DFT results

## ilmenite sodium metaantimonate
PBEsol results
lattice constant a: 5.335 Å
lattice constant c: 16.02 Å
density: 4.863 g/cm³
mean distance to the nearest neighbour: 2.063 Å
expt.: a = 5.301, c = 15.932 Å (X-ray diffraction), density = 4.8 g/cm³ (powder, commercial grade, about 95% pure)

## CoCu2Al in R-3m
PBEsol results
Drude plasma energy (along c): 5.478 eV
resistivity times mean free path, ρλ (mean over directions): 8.964 10⁻¹⁶ Ω m²
resistivity times mean free path, ρλ (in the basal plane): 7.883 10⁻¹⁶ Ω m²
resistivity times mean free path, ρλ (along c): 12.35 10⁻¹⁶ Ω m²

## Ga4TeSe2S in Cm, no. 8
GW (G0W0@PBE) results
computed smallest direct gap: 1.275 eV

## ordered SnS1.25Se0.75, 2D form, uniaxial strain of +1% in the sheet plane, transverse to the shortest primitive vector, no Poisson relaxation
HSEsol results
remark: doubtful
ionization energy: 6.71 eV

## tungsten mononitride in P63mc, no. 186
r2SCAN results
volume: 11.7 Å³ per atom
expt.: WN (P-6m2): volume = 10.23 Å³/atom (diffraction)

## PtS2 in P-3m1
r²SCAN+rVV10 results
remark: doubtful: it relaxed to a cell whose proportions differ from the given one's by over 8%; without LO-TO splitting
highest zone-center phonon: 344 cm⁻¹
expt.: PtS2 (P-3m1): highest zone-centre phonon = 343 cm⁻¹ (film, Raman)

## niobium oxide trichloride in P42/mnm, no. 136, -1.2% biaxial strain parallel to (001)
PBE0 results
computed band gap: 4.37 eV

## SnGe2O6 in C2, no. 5, +2.4% biaxial strain parallel to (001)
PET-OMat-S (machine-learned potential) results
volume: 16.2 Å³ per atom

## Sr2MoCrO6 in P4/mmm, no. 123
r2SCAN results
remark: not the ground state; doubtful
density of states within about 0.2 eV of the Fermi level: 0.283 states/eV per atom
spin polarisation near the Fermi level: 9.08 %
largest spin moment on one atom: 2.499 μB

## CaInAs in P63/mmc, no. 194
r2SCAN results
volume: 25.6 Å³ per atom

## C in Fmmm, +2% uniaxial strain along [100]
GFN1-xTB (tight binding) results
remark: without LO-TO splitting
highest zone-center phonon: 1471 cm⁻¹
expt.: C (Fmmm): highest zone-centre phonon = 1584 cm⁻¹ (nanostructure, Raman)

## TaNbO5 in P1, no. 1
HSE06@PBE results
computed band gap: 4.70 eV

## h-BN in P63/mmc, +1.2% uniaxial strain along [1-100]
HSE06@PBE results
computed band gap: 4.76 eV
expt.: unstrained BN (hexagonal, P63/mmc): band gap = 6.4 eV (approximate)

## TaMo2WAs6 in Cm, no. 8, uniaxially strained by +3% along [010]
PBEsol results
volume: 17.5 Å³ per atom

## HfNb3N4 in Imm2, no. 44, (100) in-plane biaxial strain of +3%, no out-of-plane cell relaxation
PBEsol results
density of states within about 0.2 eV of the Fermi level: 0.362 states/eV per atom
energy relative to the unstrained cell: 42.93 meV/atom
mean in-plane stress, positive in tension: 20.33 GPa

## NaAgSc2Te2Se2 in P4/mmm, no. 123, shear strain of +1.8% between the [110] and [001] directions
PBE results
density of states within about 0.2 eV of the Fermi level: 0.263 states/eV per atom
energy relative to the unstrained cell: 0.474 meV/atom
shear stress: 0.347 GPa

## In6TeSe2S3 in Cm, -3.6% uniaxial strain along [100], other dimensions held
HSE06@PBE results
computed band gap: 1.27 eV

## RuAl2 in I4/mmm
PBE results
volume: 14.0 Å³ per atom

## beta-manganese(II) pyrovanadate, +1% biaxial strain parallel to (100)
r2SCAN results
computed band gap: 0.44 eV
expt.: unstrained Mn2V2O7 (beta, monoclinic thortveitite-like, C2/m): band gap = 1.75 eV (powder, UV-vis diffuse reflectance)

## GeSc2Se2Te2, 2D form
LDA results
remark: doubtful: the gap is so narrow that the bands may be crossed or inverted
computed smallest direct gap: 0.538 eV

## VNb2TaO8 in P2/m, -1% uniaxial strain along [100]
BLYP results
remark: doubtful
magnetic moment: 0.22 μB per atom

## Al3InP4 in P-43m
mBJ results
computed smallest direct gap: 2.469 eV

## Pb2SrIrO6 in Fm-3m
r2SCAN results
density of states within about 0.2 eV of the Fermi level: 0.611 states/eV per atom

## Hf2TiSiO8 in I-4m2, no. 119
PBEsol results
hole mass (harmonic mean over directions): 5.117 m_e